DFT results

r2SCAN+rVV10 gives SiTa [I-4m2, no. 119] (remark: doubtful: it includes the strain energy of another functional's geometry) an E_f of 0.2 eV per atom.
r2SCAN meta-GGA predicts that magnesium aluminum zirconium oxide (MgAl2ZrO6) [R32, no. 155] has a hole conductivity effective mass (directional harmonic mean) of 0.895 m0.
SevenNet-0 (machine-learned potential) gives lutetium gallium oxide (LuGaO3) [Cm, no. 8] a Hill shear modulus of 23.05 GPa, an E_VRH of 59.56 GPa, a Poisson's ratio (Voigt–Reuss–Hill average) of 0.292, a longitudinal wave speed c_L in a polycrystal of 3.694 km s⁻¹, an isotropic aggregate V_S of 2.002 km s⁻¹ and a Debye temperature from elastic wave velocities of 259.1 K.
revPBE predicts that yttrium gallium nitride (YGa5N6) [Cm, no. 8] has a hole conductivity effective mass (directional harmonic mean) of 1.415 m0.
HSE06@PBE gives α-Na2MoO4 ((001) biaxial strain, ε = -1%) a calculated E_g (direct) of 6.362 eV. As measured, unstrained Na2MoO4 (Fd-3m) has an optical gap of 4.57 eV (absorption edge from [F(R)hv]^2 plot, UV-Vis diffuse reflectance).
DFT (PBE) predicts that breithauptite (NiSb) [P6_3/mmc, no. 194] has a density of states within about 0.2 eV of the Fermi energy of 0.512 states/eV per atom and a mean Fermi speed of 6.649 10⁵ m/s.
DFT (PBEsol) predicts that platinum cobalt nickel silicide (PtCoNi2Si4) [Pm, no. 6] (uniaxially strained by +1.6% along [010], zero transverse strain) has a density of states within about 0.2 eV of the Fermi energy of 0.287 states/eV per atom, a strain energy per atom of 2.248 meV/atom and a longitudinal stress in uniaxial tension (+) or compression (−) of 3.822 GPa.
DFT (PBEsol) predicts that a nanosheet of Sn3Se5S has a hole conductivity effective mass (directional harmonic mean) of 0.399 m0.
DFT (PBE) gives Y5Fe8Ni2 [I-4] a highest spin magnetic moment among all atomic sites of 2.170 μ_B.
SevenNet-0 (machine-learned potential) predicts that CaPbHf2O6 [Amm2] has an E_f of -3.0 eV per atom.
PBEsol+D3 predicts that magnesium gallium aluminum selenide (MgGaAlSe4) [I-4, no. 82] has an E_f of -0.9 eV per atom.
optB88-vdW gives trigonal Se ((0001) biaxial strain, ε = +0.8%) a calculated E_gap of 0.6 eV. In experiments on unstrained Se (hexagonal selenium, P3121), the band gap is 1.8 eV (quoted experimental value).
r2SCAN+rVV10 predicts that thallium iodide (TlI) [F-43m, no. 216] has an E_f of -0.7 eV per atom. Experiment gives TlI (Cmcm) a formation enthalpy of -31.1 kcal/mol (298 K).
DFT-LDA predicts that cubic double perovskite Ba2YNbO6 has an E_f of -3.5 eV per atom.
PET-OMat-S (machine-learned potential) gives Hf3Si3N8 [P-6, no. 174] a bulk modulus of 154 GPa.
RPBE predicts that manganese germanide (Mn3Ge) [Pm-3n, no. 223] has a density of states within about 0.2 eV of the Fermi energy of 1.379 states/eV per atom, a near-E_F spin polarization of 42.16 % and a highest spin magnetic moment among all atomic sites of 0.812 μ_B. As measured, Mn3Ge (hexagonal, P63/mmc) has an ordered moment of 2 μB (for Mn, neutron diffraction).
PET-OMat-S (machine-learned potential) predicts that ordered Sn0.5Ge0.5Se2 [P2_1/c, no. 14] (+0.8% uniaxial strain parallel to [010]) has a strain energy per atom of 0.176 meV/atom and a longitudinal stress in uniaxial tension (+) or compression (−) of 0.267 GPa.
PET-OMat-S (machine-learned potential) predicts that NiIn2SnO6 [P-6m2] has a C44 of 57.76 GPa.
SevenNet-l3i5 (machine-learned potential) gives tin fluoride (SnF2) [Fm-3m, no. 225] a mean atomic volume of 17 Å³/atom. Measurements on SnF2 (P212121) find a volume of 18.11 Å³/atom (diffraction).
DFT (PBE) gives PbSnSe2 [R-3m] a ρ of 6.940 g/cm³, a ⟨d_NN⟩ of 3.055 Å, a lattice constant a of 4.341 Å, a unit-cell parameter c of 21.28 Å and an average distance from the Se site to its 6 nearest neighbors of 3.071 Å.
PET-OMat-S+D3(BJ) (machine-learned potential) predicts that ordered Ge0.5Si0.5P [P3m1, no. 156] has an E_f of 0.0 eV per atom.
DFT (PBE) gives a nanosheet of cadmium tin iodide (CdSnI4) (at the lattice parameters of PbSnI4) an EA of 4.1 eV.
DFT-LDA gives chromium niobium nitride (CrNbN2) [R-3m, no. 166] a net magnetic moment μ of 0.4 μB/atom.
MACE-MPA-0+D3(BJ) (machine-learned potential) predicts that ordered MgS0.5Te0.5 [P3m1, no. 156] ((11-20) plane strained biaxially by +2%, remaining dimensions unchanged) has a strain energy per atom of 6.299 meV/atom and a direction-averaged in-plane stress σ_ip (positive for tension) of 1.798 GPa.
DFT (PBE) predicts that MgSiO3 ilmenite (+1% uniaxial strain parallel to [0001]) has a calculated E_gap of 6.1 eV. When unstrained MgSiO3 (enstatite, Pbca) is measured, the band gap is 8.8 eV (300 K, normal-incidence specular reflectance).
SCAN gives magnesium nickel iron oxide (MgNiFe4O8) [R3m, no. 160] (at a pressure of 6 GPa) a net magnetic moment μ of 0.3 μB/atom. Experiment gives MgNiFe4O8 (alloy, Fd-3m) a saturation moment per atom of 0.2132 μB (nanostructure, 5 K, SQUID saturation magnetization).
DFT-LDA predicts that lead zirconium ruthenium oxide (Pb2ZrRuO6) [Pmm2, no. 25] has an E_f of -2.0 eV per atom.
DFT-LDA gives a nanosheet of molybdenum selenide (MoSe2) (-2.4% in-plane uniaxial strain perpendicular to the shortest lattice vector) an ionization potential (IP) of 5.4 eV.
r2SCAN meta-GGA predicts that ordered Hf0.25Zr0.75Se2 [C2/m, no. 12] (+1.2% uniaxial strain parallel to [100]) has a mean atomic volume of 26 Å³/atom.
DFT (PBEsol) predicts that cobalt nickel oxide (CoNiO2) [R-3m, no. 166] ((11-20) plane strained biaxially by +2.4%, remaining dimensions unchanged) has a net magnetic moment μ of 0.3 μB/atom.
PET-OMat-S (machine-learned potential) gives Al6N5P [P3m1, no. 156] (remark: without LO-TO splitting) a highest Γ-point phonon frequency of 810 cm^-1.
EAM (force field) gives FePt2Ni intermetallic [Pmmm, no. 47] (+1.2% uniaxial strain parallel to [001]) a strain energy per atom of 0.805 meV/atom and a longitudinal stress in uniaxial tension (+) or compression (−) of 1.640 GPa.